How well do first-principles methods describe C4H16Ga2MnN4S4 (C2/c)?

Volume: expt.: 10.94 Å³/atom (293 K, diffraction) | calculated: r2SCAN+rVV10 10.5 Å³/atom